formula & space group & case & functional & average volume per atom [Å3/atom] & measured \\
\hline
BaB2ZrS3O3 & P1 & - & PBE0-1/3 & 17.8 & - \\
Be2Zn2TeSe3 & Pm & -1% biaxial strain in the (100) plane & PBEsol & 20.5 & - \\
MgCaO$_2$ & No. 166 & - & SevenNet-l3i5 (machine-learned potential) & 11.8 & - \\
CsRbK$_2$I$_4$ & No. 10 & - & r2SCAN & 49.6 & - \\
Ti$_2$H & No. 12 & - & r2SCAN & 11.9 & - \\
Ru$_5$PtAl$_6$ & No. 12 & - & MACE-MPA-0 (machine-learned potential) & 13.6 & - \\
indium & No. 166 & - & LDA & 30.3 & In (I4/mmm): volume 26.02 Å³/atom (diffraction) \\
KTlH$_2$F$_4$ & No. 97 & - & r²SCAN+SOC & 14.4 & - \\
IrSi2 & Pnnm & - & HSE06 & 15.3 & - \\
Cs$_2$AuCdI & No. 129 & pressurized to 4 GPa & PET-OMat-S (machine-learned potential) & 35.9 & - \\
KNa2SbO4 & I-42m & - & PBEsol & 16.4 & - \\
YTeF & P-6m2 & - & LDA & 19.8 & - \\
L12 Ni3Sn & Pm-3m & - & r2SCAN & 12.5 & volume 13.03 Å³/atom (diffraction) \\
RbLi2F3 (rubidium lithium fluoride) & No. 139 & - & LDA & 11.3 & - \\
TiNb$_2$Mn$_3$ & No. 123 & uniaxially strained by -1% along [100] & SevenNet-l3i5 (machine-learned potential) & 14.0 & - \\
AgAuCuVTe$_4$ & No. 16 & - & r²SCAN+SOC & 29.4 & - \\
AlTi & No. 67 & - & r2SCAN & 16.3 & - \\
Cl$_3$F & No. 36 & - & HSE06+D3 & 28.6 & - \\
BaCu2AsP & I4mm & - & PBEsol & 19.1 & - \\
Zr4C3N & Pm-3m & - & PBEsol & 12.5 & - \\
PtIr2Cu3 & P-6m2 & +0.75% biaxial strain in the (0001) plane & optB88-vdW & 13.9 & - \\
Li$_2$TlPO$_4$ & No. 121 & - & LAK & 12.7 & - \\
V$_2$MoFe & No. 225 & - & HSE06 & 12.7 & - \\
PtAg$_3$ & No. 123 & - & EAM (force field) & 16.1 & - \\